Q: What does HSEsol give for cubic PuAl₃?
A: The calculated energy gap is 0.00 eV.

Task: estimate the optB86b-vdW result for ordered SnS₀.₇₅Te₀.₂₅ in #65 (at p = 8 GPa).
Answer: calculated energy gap 0.00 eV

Q: What does PBEsol give for Mg₂Pt₄B in #65 (at p = 12 GPa)?
A: The calculated energy gap is 0.00 eV.

Task: estimate the AM05 result for beta1-trinickel silicide.
Answer: calculated energy gap 0.00 eV
When it is measured, the band gap is 0 eV (metallic, no gap).

Q: What does vdW-DF3-opt2 give for ruthenium(III) iodide (RuI₃) in #193 (under +3% shear between [0001] and [11̄00])?
A: The calculated energy gap is 0.00 eV.

Q: What does r2SCANh give for In2S3 in R-3c (+1.5% uniaxial strain along [0001], other dimensions held)?
A: The calculated energy gap is 1.50 eV.
Experimentally, unstrained In2S3 (I41/amd) has a band gap of 2.12 eV (powder, optical characterisation).

Task: estimate the r2SCAN result for Ge₃Hg₃Se₅Te in #12.
Answer: calculated energy gap 0.00 eV

Task: estimate the HSE06 result for Sn4Si7C in Pm.
Answer: calculated energy gap 0.00 eV

Q: What does HSE06 give for HgCd2SnS4 in Cmmm?
A: The calculated energy gap is 0.00 eV.

Q: What does PBEsol+DMFT give for K₂VCl₅Br in #107?
A: The calculated energy gap is 0.00 eV.

Q: What does TM give for SbAs in C2/c?
A: The calculated energy gap is 0.00 eV.
Experimentally, SbAs (R3m) has a band gap of 0 eV (metallic, no gap).

Q: What does HSE06+D3 give for C₃H₅NTe₂ in #2 (at p = 2 GPa)?
A: The calculated energy gap is 2.55 eV.

Task: estimate the HSE06 result for LiAg2TaSe4 in P222.
Answer: calculated energy gap 2.08 eV

Q: What does r2SCAN give for La₃Pt₃Bi₄ in #220 ((001)-plane biaxial strain: +2%, cell clamped out of plane)?
A: The calculated energy gap is 0.00 eV.

Task: estimate the revM06 result for SrHOF in #186 (under +1.5% shear between [11̄00] and [112̄0]).
Answer: calculated energy gap 8.06 eV

Q: What does PBEsol give for WNb₂ in #2?
A: The calculated energy gap is 0.00 eV.